Simulation summary

With r2SCAN meta-GGA, we obtain for Ca<sub>12</sub>Ni<sub>3</sub>Ga<sub>4</sub> (R3) a V/N of 28.4 Å³ per atom.
With DFT (PBEsol), we obtain for SmAu2Ge2 (I4/mmm) a V/N of 19.7 Å³ per atom.
With r2SCAN+U, we obtain for potassium manganese trichloride (P4/mbm) a V/N of 25.1 Å³ per atom.
Calculations on RbIO3 (R3m) with r2SCAN+rVV10 yield a V/N of 18.0 Å³ per atom. Experimentally, RbIO3 (Pm-3m) has a volume of 18.47 Å³/atom (diffraction).
With r2SCAN meta-GGA, we obtain for monoclinic divanadium trioxide a V/N of 9.9 Å³ per atom. Measurements on V2O3 (C2/c) find a volume of 10.01 Å³/atom (diffraction).
Calculations on CsCaI<sub>2</sub>Cl (P4/mmm) with r2SCAN+rVV10 yield a V/N of 40.5 Å³ per atom.
Calculations on Ba<sub>2</sub>InS<sub>3</sub>Cl (Cmc2<sub>1</sub>) with r2SCAN meta-GGA yield a V/N of 31.5 Å³ per atom.
Calculations on PdCrCl6 (C2/m) with r2SCAN+U+rVV10 yield a V/N of 22.7 Å³ per atom.